Computed values

| Crystal | Theory | Hole effective mass (harmonic mean over directions) [m₀] | lab value |
|---|---|---|---|
| wurtzite zinc monosulfide | DFT-PBEsol | 0.438 | hole mass = 1.4 m_e (along c, top) |